Calculated properties

At the DFT (LDA) level, Sr2HfSnO6 (space group I4/m) shows a V/N of 13.0 Å³ per atom.
According to SevenNet-l3i5 (machine-learned potential), Co2 Ge3 Hf3 (space group No. 63) has a V/N of 16.2 Å³ per atom.
At the PET-OMAD-S (machine-learned potential) level, Ge3 La1 Rh1 (space group No. 107) shows a V/N of 19.3 Å³ per atom.
According to DFT (PBEsol), Co1 Ni1 Si2 Zr1 (space group No. 119) has a V/N of 13.3 Å³ per atom.
According to DFT (PBE), Al1 Cu2 Ti1 (space group No. 99) has a V/N of 13.9 Å³ per atom. In experiments on Al1 Cu2 Ti1 (Fm-3m), the volume is 13.66 Å³/atom (diffraction).
At the DFT (r2SCAN) level, face-centered cubic Li shows a V/N of 21.0 Å³ per atom. In experiments on Li (Fm-3m), the volume is 21.35 Å³/atom (diffraction).
According to PET-OMAD-S (machine-learned potential), Hg1 Sr1 (space group No. 221) has a V/N of 30.0 Å³ per atom. In the lab, it shows a volume of 30.93 Å³/atom (diffraction).
According to optB86b-vdW, Se1 Te1 W1 (space group No. 186) has a V/N of 22.9 Å³ per atom.
At the DFT (LDA) level, Pt2ZnHgSi4 (space group P-3m1) shows a V/N of 17.2 Å³ per atom.
According to PET-OMat-S (machine-learned potential), Fe1 Ni1 S2 Tl1 (space group No. 119) (remark: not the ground state) has a V/N of 18.6 Å³ per atom.
According to DFT (PBEsol), tetragonal rutile VO2 has a V/N of 9.6 Å³ per atom. Experiment gives VO2 (P42/mnm) a volume of 9.77 Å³/atom (diffraction).
According to Buckingham (force field), O2 Ti1 (space group No. 62) has a V/N of 17.1 Å³ per atom. When O2 Ti1 (P42/mnm) is measured, the volume is 10.41 Å³/atom (diffraction).
At the DFT (LDA) level, MgBrI (space group P3m1) shows a V/N of 28.5 Å³ per atom.
At the DFT (PBEsol) level, Sr2HfTiO6 (space group I4/m) shows a V/N of 12.6 Å³ per atom.
According to WC, BaSrZrTiO6 (space group F-43m) has a V/N of 13.2 Å³ per atom.
At the DFT (r2SCAN) level, cubic CsSnBr3 shows a V/N of 39.6 Å³ per atom.